Compound; Symmetry; Theory; Remark; Result; measured
Gd₂SiS; I4₁/amd; r²SCAN; -; "largest atomic magnetic moment 7.04 μB; magnetic polarization J 0.00 T; spin polarization ratio at the Fermi energy (absolute value) 0.0 %; magnetic energy difference ΔE = E_other − EFM (lowest-energy other order) -12 meV per magnetic atom"; -
RbFeMo2O8; P-3; r2SCAN+U; -; "largest atomic magnetic moment 4.05 μB; magnetic polarization J 0.00 T; magnetic energy difference ΔE = E_other − EFM (lowest-energy other order) -1.8 meV per magnetic atom"; ordered moment = 3.9 μB (for Fe, 2 K, neutron diffraction)
GdPaPt₂; Pmmn; r²SCAN; -; "largest atomic magnetic moment 7.07 μB; magnetic polarization J 0.00 T; spin polarization ratio at the Fermi energy (absolute value) 0.0 %"; -
FeO(OH); R3m; r2SCAN+rVV10; -; "largest atomic magnetic moment 3.83 μB; magnetic polarization J 0.00 T; magnetic energy difference ΔE = E_other − EFM (lowest-energy other order) -86 meV per magnetic atom"; "FeO(OH) (α (goethite), Pnma): ordered moment = 4 μB (for Fe); FeO(OH) (goethite, Pnma): saturation magnetisation = 0.0025 T (weak moment from uncompensated spins at vacancies)"
RuMoCl₆; R32; r2SCAN+U+rVV10; -; "largest atomic magnetic moment 2.13 μB; magnetic polarization J 0.13 T; spin polarization ratio at the Fermi energy (absolute value) 100 %; magnetic energy difference ΔE = E_other − EFM (lowest-energy other order) 4 meV per magnetic atom"; -
AlCrF₅; C2/c; r2SCAN+U; the magnetic order is undecided; "largest atomic magnetic moment 3.10 μB; magnetic polarization J 0.55 T; magnetic energy difference ΔE = E_other − EFM (lowest-energy other order) 0.0 meV per magnetic atom"; -
LiWF4; P2/c; r2SCAN+U; -; "largest atomic magnetic moment 1.44 μB; magnetic polarization J 0.00 T; magnetic energy difference ΔE = E_other − EFM (lowest-energy other order) -28 meV per magnetic atom"; -
VTcCl₆; R3̄; r2SCAN+U; -; "largest atomic magnetic moment 2.36 μB; magnetic polarization J 0.00 T; magnetic energy difference ΔE = E_other − EFM (lowest-energy other order) -47.9 meV per magnetic atom"; -
CsCoBr₃; P6₃/mmc; r2SCAN+rVV10; the magnetic order is undecided; largest atomic magnetic moment 2.57 μB; -
Li2VO3; R-3c; r²SCAN; -; "largest atomic magnetic moment 0.85 μB; magnetic polarization J 0.24 T; spin polarization ratio at the Fermi energy (absolute value) 100 %; magnetic energy difference ΔE = E_other − EFM (lowest-energy other order) 12.8 meV per magnetic atom"; -
MnNbBr₆; C2; r2SCAN+U+rVV10; the magnetic order is undecided; "largest atomic magnetic moment 4.51 μB; magnetic polarization J 0.00 T; magnetic energy difference ΔE = E_other − EFM (lowest-energy other order) 0.0 meV per magnetic atom"; -
LiBaMnO₃; C2/m; r2SCAN+U; -; "largest atomic magnetic moment 2.66 μB; magnetic polarization J 0.00 T; magnetic energy difference ΔE = E_other − EFM (lowest-energy other order) -48 meV per magnetic atom"; -
SnReF₈; Cmmm; r²SCAN; -; "largest atomic magnetic moment 1.40 μB; magnetic polarization J 0.00 T; magnetic energy difference ΔE = E_other − EFM (lowest-energy other order) -1.4 meV per magnetic atom"; -
Tl₂Bi₂CuO₅; P4; r2SCAN+rVV10; -; "largest atomic magnetic moment 0.62 μB; magnetic polarization J 0.00 T; magnetic energy difference ΔE = E_other − EFM (lowest-energy other order) -5.9 meV per magnetic atom"; -
PaRu3B2; P6/mmm; r²SCAN; the magnetic order is undecided; "largest atomic magnetic moment 0.48 μB; magnetic polarization J 0.09 T; spin polarization ratio at the Fermi energy (absolute value) 33 %; magnetic energy difference ΔE = E_other − EFM (lowest-energy other order) 1.2 meV per magnetic atom"; -
Cr3Mn2Rh; P4/mmm; r²SCAN; -; "largest atomic magnetic moment 3.69 μB; magnetic polarization J 0.71 T; spin polarization ratio at the Fermi energy (absolute value) 47 %"; -
ThVGe; P4/nmm; r²SCAN; -; "largest atomic magnetic moment 1.64 μB; magnetic polarization J 0.00 T; spin polarization ratio at the Fermi energy (absolute value) 0.0 %; magnetic energy difference ΔE = E_other − EFM (lowest-energy other order) -78 meV per magnetic atom"; -
Hg₂FeF₅; I4̄; r²SCAN; -; "largest atomic magnetic moment 3.77 μB; magnetic polarization J 0.32 T; magnetic energy difference ΔE = E_other − EFM (lowest-energy other order) 0.0 meV per magnetic atom"; -
Fe₂GeSi; P2₁; r²SCAN; -; "largest atomic magnetic moment 1.80 μB; magnetic polarization J 0.00 T; spin polarization ratio at the Fermi energy (absolute value) 0.0 %; magnetic energy difference ΔE = E_other − EFM (lowest-energy other order) -27 meV per magnetic atom"; FeSi0.5Ge0.5 (alloy, P213): saturation moment per atom = 0.1 μB (polycrystal, spontaneous moment)
ScFe₂Co₃; P6/mmm; GGA-PBE; -; "largest atomic magnetic moment 2.47 μB; magnetic polarization J 1.29 T; spin polarization ratio at the Fermi energy (absolute value) 43 %; magnetic energy difference ΔE = E_other − EFM (lowest-energy other order) 86.8 meV per magnetic atom"; -
Co₅NbO₈; R3̄m; r²SCAN; -; "largest atomic magnetic moment 2.48 μB; magnetic polarization J 0.16 T; spin polarization ratio at the Fermi energy (absolute value) 87 %; magnetic energy difference ΔE = E_other − EFM (lowest-energy other order) -76 meV per magnetic atom"; -
CsAgFe₂Te₄; P2; r2SCAN+rVV10; -; "largest atomic magnetic moment 3.40 μB; magnetic polarization J 0.00 T; magnetic energy difference ΔE = E_other − EFM (lowest-energy other order) -301.5 meV per magnetic atom"; -
WCl₅ (tungsten pentachloride); C2/m; r²SCAN; -; "largest atomic magnetic moment 0.56 μB; magnetic polarization J 0.07 T; magnetic energy difference ΔE = E_other − EFM (lowest-energy other order) 3 meV per magnetic atom"; -
LiSr₂Ir₃; R3̄m; r²SCAN; -; "largest atomic magnetic moment 0.50 μB; magnetic polarization J 0.13 T; spin polarization ratio at the Fermi energy (absolute value) 33 %; magnetic energy difference ΔE = E_other − EFM (lowest-energy other order) 0.0 meV per magnetic atom"; -
Fe₇Ge; Im3̄m; r²SCAN; -; "largest atomic magnetic moment 2.78 μB; magnetic polarization J 2.21 T; spin polarization ratio at the Fermi energy (absolute value) 13 %; magnetic energy difference ΔE = E_other − EFM (lowest-energy other order) 235 meV per magnetic atom"; -
CrVO3; R-3; GGA-PBE; -; "largest atomic magnetic moment 2.22 μB; magnetic polarization J 0.00 T; spin polarization ratio at the Fermi energy (absolute value) 0.0 %; magnetic energy difference ΔE = E_other − EFM (lowest-energy other order) -99.2 meV per magnetic atom"; -
ZrCrP; P4/nmm; r²SCAN; -; "largest atomic magnetic moment 2.51 μB; magnetic polarization J 0.00 T; spin polarization ratio at the Fermi energy (absolute value) 0.0 %; magnetic energy difference ΔE = E_other − EFM (lowest-energy other order) -285 meV per magnetic atom"; -
perovskite CdVO₃; -; r²SCAN; -; "largest atomic magnetic moment 0.84 μB; spin polarization ratio at the Fermi energy (absolute value) 100 %"; -
Ti4FeB6; Cmmm; r²SCAN; the magnetic order is undecided; "largest atomic magnetic moment 1.50 μB; magnetic polarization J 0.06 T; spin polarization ratio at the Fermi energy (absolute value) 38 %; magnetic energy difference ΔE = E_other − EFM (lowest-energy other order) 0.0 meV per magnetic atom"; -
MnTaO₃F₃; R3; r2SCAN+U; -; "largest atomic magnetic moment 2.42 μB; magnetic polarization J 0.00 T; magnetic energy difference ΔE = E_other − EFM (lowest-energy other order) -5 meV per magnetic atom"; -
GdMg; P4/mmm; r²SCAN; -; "largest atomic magnetic moment 7.53 μB; magnetic polarization J 0.00 T; spin polarization ratio at the Fermi energy (absolute value) 0.0 %; magnetic energy difference ΔE = E_other − EFM (lowest-energy other order) -11 meV per magnetic atom"; GdMg (Pm-3m): net moment = 2.5 μB/atom (roughly, the net moment of a canted state, at a low temperature, by magnetisation measurements)
Ba₂AgNiO₄; Cmmm; r²SCAN; -; "largest atomic magnetic moment 0.78 μB; magnetic polarization J 0.00 T"; -